Calculated properties

In the lab, WTe2 (1T' monolayer, Pmn21) shows a band gap of 0.06 eV (monolayer, film, ARPES). HSE06 gives WTe2 (Cmce) a calculated bandgap energy of 0.00 eV.
v2-sregTM gives ScAg2O4 (I4_1/a) (uniaxial strain ∥ [001]: -1.5%) (remark: doubtful: the average over energy may be far from the value at the Fermi level itself, and can even change the other way) a D(E) averaged from about 0.4 eV below to about 0.4 eV above EF of 0.507 states/eV per atom.
PBEsol gives MnFeCo2Pd4 (Pmm2) a D(E) averaged from about 0.2 eV below to about 0.2 eV above EF of 0.779 states/eV per atom, a DOS spin polarization near EF of -44.89 % and a largest local magnetic moment (spin contribution) of 3.719 Bohr magnetons.
HSE06 gives Ba3NaMg4 (P4/mmm) a D(E) averaged from about 0.2 eV below to about 0.2 eV above EF of 0.657 states/eV per atom.